DFT results

PbMn2O4 (P21/m) | r²SCAN+U+rVV10 | volume 11.9 A^3/atom
cubic AgSc$_2$Se$_4$ (Fd$\bar{3}$m, cubic) | r²SCAN+rVV10 | volume 24.6 A^3/atom
tetragonal B$_2$Nb$_2$Os (P4/mnc, tetragonal) | r²SCAN | volume 11.9 A^3/atom
monoclinic CoGeNa$_3$O$_5$ (P2$_1$, monoclinic) | r²SCAN+U | volume 13.7 A^3/atom
trigonal Bi$_2$Mn$_2$Se$_5$ (P$\bar{3}$m1, trigonal) | r²SCAN | volume 28.3 A^3/atom
monoclinic Ac$_7$Cl$_{25}$K$_4$ (P2$_1$/m, monoclinic) | r²SCAN | volume 28.7 A^3/atom
hexagonal ordered Sr$_{0.5}$Ca$_{0.5}$ (P$\bar{6}$m2, hexagonal) | PBE | volume 48.6 A^3/atom
orthorhombic Mn$_2$RbTe$_2$ (Fmmm, orthorhombic) | r²SCAN | volume 29.6 A^3/atom
Cd3N2 (R-3c) | r²SCAN | volume 15.6 A^3/atom
orthorhombic Hf$_4$O$_{13}$Sb$_2$ (Ima2, orthorhombic) | r²SCANh | volume 10.9 A^3/atom
hexagonal Be$_3$OsV$_3$ (P6mm, hexagonal) | r²SCAN | volume 11.3 A^3/atom
Ba2SiO4 (P-3m1) | PBE | volume 17.6 A^3/atom; vs experiment: Ba2SiO4 (Pnma): volume 15.84 Å³/atom (diffraction)
AgAcO2 (R-3m) | r²SCAN | volume 21.2 A^3/atom
Cs4Ni3PtO8 (Amm2) | r²SCAN | volume 22.6 A^3/atom
rhombohedral Ba$_2$LuO$_6$W (R$\bar{3}$m, rhombohedral) | r²SCAN+U | volume 14.6 A^3/atom
cubic BeF$_8$Li$_6$ (Fm$\bar{3}$m, cubic) | HSE06 | volume 8.4 A^3/atom
orthorhombic B$_7$C$_9$La$_4$ (Imm2, orthorhombic) | PBE | volume 11.5 A^3/atom
orthorhombic CaO$_2$ (Immm, orthorhombic) | r²SCAN | volume 12.7 A^3/atom
orthorhombic FeHMnO$_4$ (Pmn2$_1$, orthorhombic) | r²SCAN+U | volume 8.7 A^3/atom
tetragonal C$_2$NiTh$_2$ (I4/mmm, tetragonal) | r²SCAN | volume 17.5 A^3/atom
monoclinic HfMoO$_7$Te (Cm, monoclinic), spin-paired calculation | r²SCAN | volume 18.3 A^3/atom
orthorhombic As$_2$Fe$_2$Sr | PBE | volume 18.9 A^3/atom; vs experiment: volume 18.92 Å³/atom (diffraction)
Rh3AlC (Pm-3m) | r²SCAN | volume 12.8 A^3/atom
tetragonal InO$_4$Os (I4$_1$md, tetragonal) | r²SCAN | volume 11.8 A^3/atom